HSE06+D3 predicts that orthorhombic Br (space group No. 64) (at 4 GPa) has a mean atomic volume of 26.8 Å3/atom. As measured, Br (Cmce) at ambient pressure has a volume of 33.99 Å³/atom (250 K, diffraction).

PBEsol gives tetragonal Ta2MoPd9 (space group No. 123) (+1.2% biaxial strain in the (001) plane) an electronic density of states near the Fermi level (within about 0.4 eV) of 0.890 states/eV per atom, a spin polarisation near the Fermi level of 28.57 %, a maximum site-projected spin moment of 2.217 μB, an energy difference ΔE with respect to the unstrained lattice of 3.460 meV/atom and an avg. in-plane stress (+ = tension) of 3.092 GPa.

r²SCAN+rVV10 gives monoclinic Sc5In2N7 (space group No. 12) (C2/m order with 33% unlike pairs) (remark: doubtful: it includes the strain energy of another functional's geometry) an E_f of -1.62 eV/atom.

PBEsol gives rhombohedral RbMg2Zn2Bi3 (space group No. 166) an E_f of -0.17 eV/atom.

HSE06@PBE predicts that an ultrathin sheet of PbI2 (+1% biaxial strain in its plane) has an ionisation energy of 6.93 eV.

HSE06 gives Sr2CoO3Cl (space group P4/nmm) (spins alternating (100) planes) a magnetic moment of 0.00 Bohr magnetons per atom.

v2-sregTM gives MoP (space group P-6m2) (+2.4% shear strain between [11-20] and [0001]) an electronic density of states near the Fermi level (within about 0.2 eV) of 0.401 states/eV per atom and a ⟨vF⟩ of 6.037 10⁵ m/s.

PET-MAD-S 1.6 (machine-learned potential) gives orthorhombic TaPt6Pb (space group No. 38) (+0.5% biaxial strain in the (100) plane) a mean atomic volume of 16.7 Å3/atom.

r²SCAN predicts that monoclinic Y4SnTe4 (space group No. 12) has a mean atomic volume of 33.2 Å3/atom.

BLYP predicts that Mn3Sn (space group Fm-3m) (remark: not the ground state) has an electronic density of states near the Fermi level (within about 0.2 eV) of 1.308 states/eV per atom, a ⟨vF⟩ of 1.544 10⁵ m/s, a spin polarisation near the Fermi level of 17.50 % and a maximum site-projected spin moment of 2.503 μB. Experimentally, Mn3Sn (P63/mmc) has an ordered moment of 2.54 μB (single crystal, for Mn, single-crystal neutron diffraction at 300 K).

SevenNet-0 (machine-learned potential) gives tetragonal Fe9Co2Pt (space group No. 123) (remark: doubtful: it relaxed to a cell whose proportions differ from the given one's by over 8%) a lowest q = 0 optical phonon frequency ν_opt (minus sign if imaginary) of 49.22 cm^-1.

r²SCAN50 predicts that orthorhombic Fr8ZrTiTe8 (space group No. 38) has a calculated minimum direct energy gap of 4.849 eV.